First-principles data

| crystal | symmetry | system | experiment | method | remark | result |
|---|---|---|---|---|---|---|
| Mg3Y2 | P4/mmm, #123 | - | - | DFT (r2SCAN) | - | formation energy per atom -0.10 eV atom⁻¹ |
| Na16Ba6N | Im-3m | neutral H interstitial, 46-atom cell, from the pure elements | - | DFT (PBEsol) | - | formation energy E_f -0.79 eV |
| smirnite (Bi2TeO5) | - | vanadium at the Te position, site fraction 1/4 | undoped Bi2TeO5 (Aem2): band gap = 3.21 eV | DFT (r2SCAN) | - | computed max. energy gap near E_F 2.010 eV; computed energy gap between occupied and unoccupied states 0.888 eV |
| WPt4Cu3 | C2/m, #12 | neutral missing Pt atom (VPt), 32-atom supercell | - | DFT (r2SCAN) | - | average DOS within approximately ±0.4 eV of the Fermi level 0.553 states/eV per atom |
| Co11Si5 | Pm-3m, #221 | - | - | SevenNet-0 (machine-learned potential) | - | formation energy per atom -0.41 eV atom⁻¹ |
| Pd3Bi(100) surface | Pmma, #51 | d_slab = 16.4 Å | - | DFT (r2SCAN) | - | average DOS within approximately ±0.2 eV of the Fermi level 0.476 states/eV per atom |
| Cu2FeSnS4 | I-42m | (100) surface, 13.5 Å film | bulk Cu2FeSnS4 (I-42m): optical gap = 1.32 eV (at an unstated temperature, from a Tauc plot of absorbance, the lower of two powders, the other giving 1.39 eV) | DFT-LDA | not the ground state | computed bandgap 0.00 eV |
| CrRh3 | I4/mmm | (100) surface, 7.5 Å film | - | DFT (r2SCAN) | doubtful: it includes the strain energy of another functional's geometry | surface formation energy 2.43 J/m^2 |
| AlSnO3 | P-31m | (11-20) surface, 5.0 Å film | - | hybrid DFT (HSE06) | - | computed bandgap 3.94 eV |
| Pd14BiPbAs4 | Cmmm, #65 | - | - | DFT (PBEsol) | - | average DOS within approximately ±0.4 eV of the Fermi level 0.487 states/eV per atom; mixing enthalpy with respect to I4/mmm Pd7BiAs2 and I4/mmm Pd7PbAs2 1.947 meV/atom |
| MnNi2Ga3(110) surface | P4/mmm, #123 | d_slab = 5.8 Å | - | hybrid DFT (HSE06) | - | work function Φ 4.59 eV |
| TaAu5 | C2/m, #12 | - | - | PET-MAD-S 1.6 (machine-learned potential) | - | atomic volume 17.7 Å3/atom |
| Ta2VO6 | P4_2/mnm, #136 | - | - | r2SCAN+D3(BJ)-ATM | not the ground state | largest single-site spin moment (m_max) 2.215 μB |
| A15 Nb3Te | - | - | - | MVS | - | average DOS within approximately ±0.4 eV of the Fermi level 0.495 states/eV per atom |
| ScBiO4 | P2/c, #13 | - | - | DFT (PBEsol) | - | electron band mass 0.35 m₀ |
| bowieite (rhodium(III) sulfide) | - | (010)-oriented surface, d_slab = 11.9 Å | - | DFT (r2SCAN) | - | EA 5.57 eV |